Computed values

WReO<sub>4</sub> [P2<sub>1</sub>, no. 4] / r2SCAN / formation enthalpy: -1.9 eV atom⁻¹
GeSi<sub>2</sub>O<sub>6</sub> [I-42m, no. 121] / GW (G₀W₀@r²SCAN) / theoretical E<sub>gap</sub>: 9.2 eV
B<sub>2</sub>SO<sub>6</sub> [C2, no. 5] / r2SCAN / average volume per atom: 9 Å³ per atom
Mn<sub>2</sub>Cr<sub>4</sub>TeSe<sub>7</sub> [R3m, no. 160] / r2SCAN / theoretical minimum direct energy gap: 0.91 eV
Na4AsI [I41/amd] / HSE06 / theoretical E<sub>gap</sub>: 1.3 eV
RbCaCl<sub>3</sub> [R-3c, no. 167] / a fit to the RPA's screening (on r²SCAN's bands) / screening wave vector: 1.27 Å⁻¹
Lu<sub>2</sub>O<sub>3</sub> [Pnma, no. 62] / r²SCAN+rVV10 / total magnetic moment per atom: 0.0 μ_B/atom
FeO [P321] / r²SCAN+U / average volume per atom: 10 Å³ per atom [experimental value: FeO (R-3m): volume = 10.04 Å³/atom (12 K, diffraction)]
LaCrSb<sub>3</sub> [Pbcm, no. 57] / PBE / total magnetic moment per atom: 0.0 μ_B/atom [experimental value: saturation moment per atom = 0.32 μB (orthorhombic Pbcm, single crystal, 2 K, magnetometry)]
CsCo<sub>2</sub>F<sub>7</sub> [P4/mmm, no. 123] / r²SCAN+U fit to orders, Monte Carlo / T_N from exchange constants fitted to spin-configuration energies: 388 K
Co<sub>2</sub>CrSi [I4/mmm, no. 139] / PBE / maximum on-site magnetic moment: 1.85 μB / magnetization: 0.00 T / absolute spin polarisation at the Fermi level: 0.0 % / energy of the lowest non-ferromagnetic order relative to the ferromagnetic state: -49.1 meV per magnetic atom
AgAuSe [Fddd, no. 70] / r²SCAN+rVV10 / average volume per atom: 22 Å³ per atom
V<sub>2</sub>Re [P-3m1, no. 164] / r2SCAN / theoretical E<sub>gap</sub>: 0.0 eV
TaCuSi [Pnma, no. 62], no spin / r2SCAN / average volume per atom: 14 Å³ per atom
α-CsCl / an optimally tuned hybrid with spin-orbit coupling / theoretical E<sub>gap</sub>: 8.6 eV [experimental value: band gap = 8.3 eV]
Fe<sub>2</sub>S<sub>3</sub> [Imm2, no. 44] / r2SCAN / calculated density: 3.25 g/cm^3 / energy of cohesion: 4.11 eV atom⁻¹ [experimental value: Fe2S3 (phase not stated): density = 4.3 g/cm³ (293 K)]
Ba3Lu4O9 [R32] / HSE06 / theoretical minimum direct energy gap: 4.77 eV / calculated density: 8.02 g/cm^3 / E<sub>hull</sub> (compound itself excluded from the hull): 10 meV atom⁻¹ [experimental value: Ba3Lu4O9 (R3): band gap = 5.64 eV (powder, diffuse reflectance)]
Cs<sub>2</sub>NaAlF<sub>6</sub> [Fm-3m, no. 225] / r2SCAN / calculated density: 4.49 g/cm^3 / energy of cohesion: 4.56 eV atom⁻¹
La2Cr2C3 [C2/m] / PBEsol / theoretical E<sub>gap</sub>: 0.0 eV
Ba3Ni4C16 [Fmmm] / r²SCAN+rVV10 / average volume per atom: 14 Å³ per atom
Mn<sub>4</sub>NBr<sub>5</sub> [C2/m, no. 12] / r²SCAN+U+rVV10 / theoretical minimum direct energy gap: 2.37 eV
KMnBiTe [Cmmm, no. 65] / PBE / average volume per atom: 33 Å³ per atom
PdAs [Fm-3m, no. 225] / r2SCAN / formation enthalpy: -0.1 eV atom⁻¹
ordered Hg<sub>2</sub>Br<sub>0.75</sub>Cl<sub>0.25</sub> [Cm, no. 8] / r²SCAN+D3 / formation enthalpy: -0.4 eV atom⁻¹
MnFe<sub>3</sub>Al<sub>2</sub> [Cmmm, no. 65] / PBEsol / formation enthalpy: -0.2 eV atom⁻¹
Cs<sub>2</sub>Co<sub>3</sub>S<sub>4</sub> [Ibam, no. 72] / r²SCAN+rVV10 / total magnetic moment per atom: 0.0 μ_B/atom
MnNb<sub>2</sub>O<sub>7</sub> [C2/c, no. 15] / r2SCAN / total magnetic moment per atom: 0.0 μ_B/atom
Ti<sub>4</sub>MoAl<sub>3</sub> [Im-3m, no. 229] / PBE / average volume per atom: 16 Å³ per atom
Li<sub>3</sub>Ni<sub>4</sub>O<sub>7</sub> [R3, no. 146] / r²SCAN+U+rVV10 fit to orders, mean field / MFA Curie temperature from a fit to different magnetic orderings: 351 K
LuCoNi<sub>2</sub>B<sub>2</sub> [P6/mmm, no. 191] / r2SCAN / calculated density: 9.75 g/cm^3 / E<sub>hull</sub> (compound itself excluded from the hull): 17 meV atom⁻¹ / energy of cohesion: 5.62 eV atom⁻¹ / total DOS at the Fermi energy: 0.30 per eV per atom
KPbLuF<sub>6</sub> [Amm2, no. 38] / PBE / average volume per atom: 15 Å³ per atom
Zr<sub>2</sub>CoAl<sub>3</sub> [P6<sub>3</sub>/mmc, no. 194] / r2SCAN / calculated density: 5.37 g/cm^3 / E<sub>hull</sub> (compound itself excluded from the hull): 3 meV atom⁻¹ / energy of cohesion: 5.04 eV atom⁻¹ / total DOS at the Fermi energy: 0.41 per eV per atom